| formula | symmetry | case | functional | remark | result | measured |
|---|---|---|---|---|---|---|
| bcc Fe | Im-3m | - | DFT-PBEsol | - | near-Fermi-level density of states (DOS, window half-width ≈ 0.2 eV) 0.953 states/eV per atom; avg. Fermi velocity vF 4.157 10⁵ m/s; degree of spin polarisation around EF 44.60 %; Voigt–Reuss–Hill shear modulus 98.95 GPa; Young's modulus (Voigt–Reuss–Hill average) 257.8 GPa; single-crystal elastic constant C11 313.6 GPa | shear modulus 80.26 GPa (298 K), Young's modulus 210 GPa (welded), C11 231.4 GPa (α, single crystal) |
| ordered InTe0.5S0.5 | Fmmm | under biaxial strain of +2% in the (010) plane | DFT-PBEsol | - | strain-induced change in total energy 3.799 meV/atom; mean biaxial stress (tension positive) 1.116 GPa | - |
| WHf3Se2Te6 | P3m1 | - | vdW-DF2 | doubtful: it includes the strain energy of another functional's geometry | ΔEf -0.43 eV/atom | - |
| NbVN2 | Pmm2 | ε_[100] = -0.5%, uniaxial | DFT-PBE | - | near-Fermi-level density of states (DOS, window half-width ≈ 0.4 eV) 0.184 states/eV per atom | - |
| zinc-blende ZnS | F-43m | under biaxial strain of +2% in the (111) plane | Stillinger-Weber (force field) | without LO-TO splitting | maximum zone-center phonon frequency (no LO-TO splitting) 466 cm⁻¹ | unstrained ZnS (F-43m): highest zone-centre phonon 276.9 cm⁻¹ (inelastic neutron scattering at room temperature) |
| SiO2 | I41/amd | - | DFT-PBE | - | lattice parameter a 3.529 angstrom; c 8.516 angstrom; calculated density 3.764 g cm⁻³; nearest-neighbor distance averaged over all atoms 1.771 angstrom | SiO2 (hexagonal): density 2650 kg/m³ (298 K) |
| Y3FeIr5 | R-3 | - | DFT-PBE | - | ΔEf -0.44 eV/atom | - |
| kieserite-type MgH2SeO5 | C2/c | - | DFT-PBEsol | without LO-TO splitting | maximum zone-center phonon frequency (no LO-TO splitting) 3060 cm⁻¹ | - |